{"compound": "HfSSe", "space_group": "P3m1, no. 156", "method": "PBE+D3(BJ)", "mean atomic volume [Å³/atom]": 23.0}
{"compound": "PbSSeZn", "space_group": "P4/mmm, no. 123", "system": "under 6 GPa", "method": "r2SCAN", "mean atomic volume [Å³/atom]": 21.3}
{"compound": "FeO4Ti", "space_group": "C222, no. 21", "system": "uniaxial strain ∥ [110]: +0.75%", "method": "PET-OMat-S (machine-learned potential)", "mean atomic volume [Å³/atom]": 11.7}
{"compound": "copper gallium oxide", "space_group": "R3m, no. 160", "system": "uniaxial strain ∥ [1-100]: +1%", "method": "MACE-MPA-0 (machine-learned potential)", "mean atomic volume [Å³/atom]": 12.6, "measured": "unstrained CuGaO2 (R-3m): volume 11.32 Å³/atom (diffraction)"}
{"compound": "L10 PdPt", "space_group": "P4/mmm, no. 123", "method": "CHGNet 0.3.0 (machine-learned potential)", "mean atomic volume [Å³/atom]": 15.6}
{"compound": "HfO8Si3", "space_group": "R3m, no. 160", "method": "MACE-MPA-0 (machine-learned potential)", "mean atomic volume [Å³/atom]": 20.0}
{"compound": "HfTa5C6", "space_group": "P-3m1", "method": "PBEsol", "mean atomic volume [Å³/atom]": 11.1}
{"compound": "K2Ba3Sr3", "space_group": "R3m", "method": "SevenNet-0 (machine-learned potential)", "mean atomic volume [Å³/atom]": 59.8}
{"compound": "Al4As4CdS", "space_group": "R3m, no. 160", "method": "r2SCAN", "mean atomic volume [Å³/atom]": 23.3}
{"compound": "GaBP2", "space_group": "R3m", "method": "PBEsol", "mean atomic volume [Å³/atom]": 15.6}
{"compound": "Sb4Se3Te3", "space_group": "C2/m, no. 12", "system": "under 6 GPa", "method": "r²SCAN+D3(BJ)-ATM+SOC", "mean atomic volume [Å³/atom]": 26.9}
{"compound": "GeO4Si", "space_group": "Pc, no. 7", "method": "CHGNet 0.3.0+D3(BJ) (machine-learned potential)", "mean atomic volume [Å³/atom]": 14.4}
{"compound": "magnesium orthosilicate", "space_group": "I4/mmm, no. 139", "system": "under 5 GPa", "method": "PBE", "mean atomic volume [Å³/atom]": 9.2, "measured": "Mg2SiO4 (Pnma) at ambient pressure: volume 10.36 Å³/atom (295 K, diffraction)"}
{"compound": "AlAs2GaIn2P2", "space_group": "Pm, no. 6", "system": "(010) biaxial strain, ε = +3.6%", "method": "PBE", "mean atomic volume [Å³/atom]": 26.2}
{"compound": "Ga2InO6Sc", "space_group": "R3, no. 146", "method": "PBEsol", "mean atomic volume [Å³/atom]": 10.8}
{"compound": "TaGe", "space_group": "F-43m", "method": "r2SCAN", "mean atomic volume [Å³/atom]": 24.6}
{"compound": "ZrTa2TiSi4", "space_group": "Pmm2", "method": "PBE", "mean atomic volume [Å³/atom]": 16.1}
{"compound": "HfZrO4", "space_group": "P-4m2", "method": "LDA", "mean atomic volume [Å³/atom]": 10.7}
{"compound": "FeMo", "space_group": "Cmmm, no. 65", "method": "EAM (force field)", "mean atomic volume [Å³/atom]": 13.7}
{"compound": "CdF4Mg", "space_group": "Cmmm, no. 65", "method": "PBE", "mean atomic volume [Å³/atom]": 13.7}
{"compound": "In6WO12", "space_group": "R-3", "system": "+1% uniaxial strain along [11-20]", "method": "PBEsol", "mean atomic volume [Å³/atom]": 12.3, "measured": "unstrained In6WO12 (R-3): volume 12.19 Å³/atom (diffraction)"}
{"compound": "Cd4Mg2S3Se3", "space_group": "P3m1, no. 156", "system": "under 8 GPa", "method": "r2SCAN", "mean atomic volume [Å³/atom]": 23.4}
{"compound": "AuMgPbY", "space_group": "F-43m, no. 216", "system": "(001) biaxial strain, ε = -1%", "method": "MS2", "mean atomic volume [Å³/atom]": 22.7}
{"compound": "LiAgMnF4", "space_group": "P4122", "method": "PBE+U", "mean atomic volume [Å³/atom]": 13.7}
{"compound": "zinc germanium nitride", "space_group": "R-3m, no. 166", "method": "optB88-vdW", "mean atomic volume [Å³/atom]": 10.0, "measured": "ZnGeN2 (Pna21): volume 11.40 Å³/atom (diffraction)"}
{"compound": "TiO2", "space_group": "Fd-3m", "method": "PBE+D2", "mean atomic volume [Å³/atom]": 24.5, "measured": "TiO2 (P42/mnm): volume 10.39 Å³/atom (diffraction)"}
{"compound": "HfO8Ti2Zr", "space_group": "Cm, no. 8", "method": "PBE", "remark": "doubtful: the cell may not be fully relaxed", "mean atomic volume [Å³/atom]": 13.0}
{"compound": "GeSi3", "space_group": "Imm2, no. 44", "method": "GFN1-xTB (tight binding)", "mean atomic volume [Å³/atom]": 22.6}
{"compound": "zinc-blende AlP", "space_group": "F-43m", "system": "-2% biaxial strain in the (110) plane", "method": "PBE", "mean atomic volume [Å³/atom]": 20.3}
{"compound": "tetragonal barium titanate", "space_group": "P4mm, no. 99", "system": "(100) biaxial strain, ε = +3%", "method": "LAK", "mean atomic volume [Å³/atom]": 14.0, "measured": "unstrained BaTiO3 (P4mm): volume 12.86 Å³/atom (diffraction)"}
{"compound": "S3SeSn2", "space_group": "P3m1, no. 156", "system": "(0001) biaxial strain, ε = +2%", "method": "PBE+D3(BJ)", "mean atomic volume [Å³/atom]": 23.9}
{"compound": "GeNiPtSi", "space_group": "P21/m, no. 11", "system": "(100) biaxial strain, ε = -0.75%", "method": "PBE", "mean atomic volume [Å³/atom]": 14.5}